Simulation summary

At the BEEF-vdW level, orthorhombic MnIr<sub>2</sub> (space group Cmmm) (+3.6% [010] uniaxial strain) shows a net magnetic moment μ of 0.9 μ_B/atom.
At the DFT-r2SCAN level, B2 NiMn (space group Pm-3m) (+1.6% uniaxial strain along [110], other dimensions held) shows a net magnetic moment μ of 2.4 μ_B/atom.
According to DFT-PBEsol, rhombohedral FeAuF<sub>6</sub> (space group R-3) (biaxial ε<sub>∥</sub> = +1.6%, (10-10) plane) has a net magnetic moment μ of 0.4 μ_B/atom.
At the vdW-DF-cx level, Mn3Si (space group Fm-3m) (-3.6% uniaxial strain along [001], other dimensions held) shows a net magnetic moment μ of 0.4 μ_B/atom.
According to DFT-HSE06, monoclinic MoZr<sub>2</sub>Se<sub>3</sub>Te<sub>3</sub> (space group Cm) (remark: not the ground state) has a net magnetic moment μ of 0.3 μ_B/atom.
According to r2SCAN+rVV10, CaMnCl₆ (space group C2, monoclinic) has a net magnetic moment μ of 0.4 μ_B/atom.
At the DFT-HSE06 level, trigonal CaRuNiO<sub>6</sub> (space group P312) shows a net magnetic moment μ of 0.2 μ_B/atom.
According to HSE12s, rhombohedral NaErSe<sub>2</sub> (space group R-3m) has a net magnetic moment μ of 0.8 μ_B/atom.
At the r2SCAN+SOC level, cubic Co<sub>2</sub>GaGe (space group Fm-3m) (biaxial ε<sub>∥</sub> = +3%, (001) plane) shows a net magnetic moment μ of 0.4 μ_B/atom.
In the lab, Mn2CoGa (F-43m) shows a net moment of 0.512 μB/atom (at 2 K, by magnetometry, on a single crystal). According to DFT (LDA), Mn2CoGa (space group F-43m) (+3.6% biaxial strain in the (001) plane, other dimensions held) (remark: doubtful) has a net magnetic moment μ of 0.5 μ_B/atom.
At the AM05 level, tetragonal Ni<sub>2</sub>Au (space group I4/mmm) shows a net magnetic moment μ of 0.3 μ_B/atom.
At the DFT-PBEsol level, trigonal NiO (space group P3m1) shows a net magnetic moment μ of 0.9 μ_B/atom.
Measurements on unstrained LaFeO3 (orthorhombic perovskite, Pnma) find a saturation moment per atom of 0.0088 μB (single crystal, in a saturating field, weak ferromagnetic moment of canted antiferromagnet, bulk). At the DFT-r2SCAN level, rhombohedral LaFeO<sub>3</sub> (uniaxial [0001] strain of -3%, laterally clamped) shows a net magnetic moment μ of 0.9 μ_B/atom.
At the rVV10 level, orthorhombic MnCoNi<sub>4</sub> (space group Pmm2) (at 10 GPa) shows a net magnetic moment μ of 1.0 μ_B/atom.
According to r2SCAN+rVV10, trigonal RbNiAsF<sub>6</sub> (space group P3) has a net magnetic moment μ of 0.2 μ_B/atom.
According to DFT (LDA), cubic Co<sub>2</sub>AlSi (space group Fm-3m) has a net magnetic moment μ of 0.2 μ_B/atom.
At the DFT-PBEsol level, orthorhombic MnInSi (space group Pmmm) shows a net magnetic moment μ of 0.0 μ_B/atom.
According to optB88-vdW, Ni<sub>2</sub>SiO<sub>4</sub> spinel (biaxial ε<sub>∥</sub> = +1.6%, (110) plane) has a net magnetic moment μ of 0.6 μ_B/atom.
At the DFT-PBEsol level, monoclinic Co<sub>2</sub>Fe<sub>3</sub> (space group C2/m) (biaxial ε<sub>∥</sub> = +2.4%, (001) plane) shows a net magnetic moment μ of 2.3 μ_B/atom.
According to r2SCAN+rVV10, trigonal Fe<sub>2</sub>Co<sub>3</sub>Ge (space group P-3m1) has a net magnetic moment μ of 1.8 μ_B/atom.
At the rMS-RPBEl level, trigonal MnBiSbO<sub>6</sub> (space group P312) shows a net magnetic moment μ of 0.6 μ_B/atom.
At the DFT-HSE06 level, rhombohedral V<sub>6</sub>WO<sub>12</sub> (space group R-3) (at the lattice parameters of In<sub>6</sub>WO<sub>12</sub>) shows a net magnetic moment μ of 0.6 μ_B/atom.
At the LAK level, cubic Ca<sub>2</sub>FeWO<sub>6</sub> (space group Fm-3m) (remark: doubtful: the run may have ended in a false, metastable or unconverged electronic or spin state) shows a net magnetic moment μ of 0.1 μ_B/atom.
At the DFT-PBEsol level, tetragonal FeZn<sub>2</sub>Cu (space group P4/mmm) shows a net magnetic moment μ of 0.5 μ_B/atom.
According to DFT-r2SCAN, tetragonal Mn<sub>2</sub>GeSe<sub>4</sub> (space group I-42m) (remark: doubtful: it relaxed to a cell whose proportions differ from the given one's by over 8%) has a net magnetic moment μ of 0.0 μ_B/atom.
According to WC, monoclinic NaNiO<sub>2</sub> (space group P2<sub>1</sub>/c) has a net magnetic moment μ of 0.2 μ_B/atom.
According to r2SCAN+SOC, tetragonal Co<sub>5</sub>Al<sub>4</sub>Ge (space group P4/mmm) (+1% [001] uniaxial strain) has a net magnetic moment μ of 0.2 μ_B/atom.
According to DFT (LDA), tetragonal NbVF<sub>6</sub> (space group I4/mmm) (+1% [110] uniaxial strain) has a net magnetic moment μ of 0.0 μ_B/atom.
According to SOGGA, FeRh4 (space group I4/m) (remark: not the ground state) has a net magnetic moment μ of 0.6 μ_B/atom.
According to BLYP, CrMo2Pt6Zn3 (space group Cmmm) (remark: not the ground state) has a net magnetic moment μ of 0.3 μ_B/atom.
According to optB88-vdW, tetragonal NbFe<sub>2</sub> (space group I4/mmm) has a net magnetic moment μ of 1.2 μ_B/atom.
According to DFT (LDA), Heusler MnCo2Ti (space group Fm-3m) has a net magnetic moment μ of 1.2 μ_B/atom.